DFT results

Crystal & Symmetry & Case & Functional & Remark & Result & measured \\
\hline
half-Heusler ZrPdPb & - & - & r2SCAN meta-GGA & - & shear modulus μ 53 GPa; tensile modulus 138 GPa & - \\
ZnFeSi$_2$O$_6$ & C2/c, #15 & - & r2SCAN+U & - & shear modulus μ 54 GPa; tensile modulus 136 GPa & - \\
Zn$_8$Te$_7$S & F$\bar{4}$3m, #216 & - & r2SCAN+rVV10 & - & cell volume per atom 27 Å³ per atom & - \\
Si$_2$Se & Cmcm, #63 & - & r2SCANh & - & E$_{form}$ -0.2 eV atom⁻¹ & - \\
Ni$_5$GeAs & P4/mmm, #123 & - & r2SCAN meta-GGA & - & magnetic moment 0.0 μ_B/atom & - \\
Na$_6$TeO$_6$ & P2$_1$/c, #14 & - & r2SCAN meta-GGA & - & K$_0$ 72 GPa & - \\
Y$_3$Ga$_5$O$_{12}$ & Ia$\bar{3}$d, #230 & - & r2SCAN meta-GGA & - & shear modulus μ 90 GPa; tensile modulus 230 GPa & shear modulus = 92 GPa (garnet, single crystal, average from measured elastic constants, Brillouin scattering), Young's modulus = 235 GPa (garnet, single crystal, average from measured elastic constants, Brillouin scattering) \\
AgAl$_3$As$_2$Se$_2$ & P$\bar{4}$m2, #115 & - & r2SCAN meta-GGA & - & clamped-ion permittivity ε$_∞$ computed with the r2SCAN functional 7.05 & - \\
Ti4WBi2 & I4/mcm & - & r2SCAN meta-GGA & the magnetic order is undecided & largest local moment 0.21 μ_B; magnetic polarization J 0.00 T; magnitude of the spin polarization at the Fermi level 0.00 %; energy of the lowest non-ferromagnetic order relative to the ferromagnetic state -2 meV per magnetic atom & - \\
MgVO$_3$ & Cmcm, #63 & transition: Néel & HSE06 fit to orders & - & mean-field Néel temperature T_N from HSE06 energy mapping 12 K; Weiss temperature θ from exchange constants fitted to HSE06 spin-configuration energies 8 K; magnon bandwidth from HSE06 energy mapping 13 meV; HSE06 magnon velocity v$_m$ by the energy-mapping method 0.9 km/s & - \\
CaCu$_4$In & F$\bar{4}$3m, #216 & - & r2SCAN meta-GGA & - & volumetric mass density 7.32 g/cm^3; E$_{compound}$ − E$_{competing}$ phases 22 meV atom⁻¹; cohesive energy 3.53 eV atom⁻¹; Fermi-level density of states 0.45 per eV per atom & - \\
CsCeMnO$_3$ & Cmcm, #63 & - & r2SCAN+U & - & largest local moment 3.85 μ_B; magnetic polarization J 0.00 T; energy of the lowest non-ferromagnetic order relative to the ferromagnetic state -25 meV per magnetic atom & - \\
hollandite-type RbCr$_4$O$_8$ & - & - & r2SCAN+DMFT on the frontier bands at 600 K, paramagnetic & - & E$_g$ (paramagnetic, frontier-band DMFT) 0.0 eV; persistent local magnetic moment (frontier-band DMFT) 2.2 μ_B & - \\
(101) Sc$_6$Te$_2$Se surface & C2/m, #12 & - & r2SCAN meta-GGA & - & surface formation energy 0.9 J/m2 & - \\
Co$_8$N & Fm$\bar{3}$m, #225 & - & r2SCAN+DMFT at 600 K with a fixed double counting, paramagnetic & - & computed paramagnetic-phase band gap from dynamical mean-field theory 0.0 eV; max. local √⟨m_z²⟩ (DMFT) 1.64 μ_B; largest long-time local moment (z component, paramagnetic DMFT) 0.90 μ_B & - \\
Ti$_6$Ga$_2$N & P$\bar{3}$m1, #164 & - & r2SCAN meta-GGA & - & volumetric mass density 5.50 g/cm^3; E$_{compound}$ − E$_{competing}$ phases 27 meV atom⁻¹; cohesive energy 5.07 eV atom⁻¹; Fermi-level density of states 0.41 per eV per atom & - \\
Mn$_3$CoSi$_4$ & R3, #146 & - & r2SCAN meta-GGA & - & magnetic moment 0.8 μ_B/atom & - \\
Ti$_6$MnRu$_5$ & Immm, #71 & - & the RPA on formation and cohesion (on r2SCAN's orbitals) & - & RPA cohesive energy 5.93 eV atom⁻¹ & - \\
B1 CdSe & - & - & HSE06 hybrid DFT & - & computed minimum direct band gap 1.80 eV & CdSe (P63mc): band gap = 1.8 eV (295 K) \\
Sc$_3$PtGe$_3$ & C2/m, #12 & - & PBEsol+DMFT at 600 K with a fixed double counting & - & magnetic-ion contribution to the states at the poorer edge of the DMFT gap (0 if there is no gap or a wide band sets it) 0.00 % & - \\
sanmartinite (ZnWO$_4$) & - & - & a learned potential, at 300 K with vibrations, on a structure that the potential relaxed and DFT didn't & - & volume at room temperature from a machine-learned potential including vibrational effects 11.02 Å³ per atom & volume = 11.07 Å³/atom (293 K, diffraction) \\
KSc2F7 & Cmmm & (130) surface & r2SCAN meta-GGA & - & surface formation energy 0.5 J/m2 & - \\
Ni$_3$Rh & P6$_3$/mmc, #194 & - & r2SCAN meta-GGA & - & shear modulus μ 67 GPa; tensile modulus 183 GPa & - \\
Ba$_2$Sn$_2$Bi & Cmmm, #65 & - & r2SCAN meta-GGA & - & E$_{form}$ -0.8 eV atom⁻¹ & - \\